With DFT (r2SCAN), we obtain for LiCaH3 (space group Pm-3m) a formation enthalpy of -0.56 eV atom⁻¹.
With DFT (r2SCAN), we obtain for SrPd2H5 (space group I4/mmm) a volume per atom of 10.2 Å³/atom.
Calculations on copper niobium sulfide (Cu3NbS4) (space group I-42m, tetragonal) (temperature: 300) with Boltzmann equation in PET-OMAD (on a structure that the potential relaxed and DFT didn't) yield an average κL at 300 K (MLIP, BTE) of 2.15 W/m·K. When Cu3NbS4 (P-43m) is measured, the thermal conductivity is 2.71 W/(m K) (polycrystal, 323 K, laser flash).
With DFT (r2SCAN), we obtain for Ca2PF (space group Pmmn, orthorhombic) a magnetic moment per atom of 0.00 μB per atom.
With Boltzmann equation in r2SCAN+rVV10, we obtain for NbS2Br2 (space group C2/m) (temperature: 300) a BTE-calculated mean phonon thermal conductivity κph at 300 K using the r²SCAN functional of 4.58 W/m·K, a worst-direction phonon thermal conductivity kph at 300 K (Boltzmann transport, r2SCAN) of 0.87 W/m·K, a r2SCAN+rVV10 anisotropy ratio (max/min) of the lattice thermal conductivity at 300 K of 8.7, a mean relative phonon linewidth at 300 K (dispersion-corrected r2SCAN) of 1.2 % and a fraction of the phonon thermal conductivity carried by interband tunneling at 300 K (r2SCAN BTE) of 2 %.
Calculations on sodium titanium molybdenum oxide (Na2TiMoO6) (space group R-3, rhombohedral) with hybrid DFT (HSE06) yield a volume per atom of 12.2 Å³/atom.
Calculations on InGeTe3 (space group R-3) with r2SCAN+rVV10 yield a largest principal effective mass of holes of 1.01 m_e, an energy separation between the highest and second-highest valence bands at the VBM k-point of 0.43 eV, a minimum interband spacing to the next-higher band over near-edge electron states of 0.38 eV, a smallest energy separation to the next band among states near the valence band maximum of 0.00 eV and a heaviest directional mass among electrons and holes of 1.01 m_e.
With DFT (PBEsol), we obtain for silver bismuth telluride (AgBiTe3) (space group R3m, rhombohedral) a formation enthalpy of 0.03 eV atom⁻¹.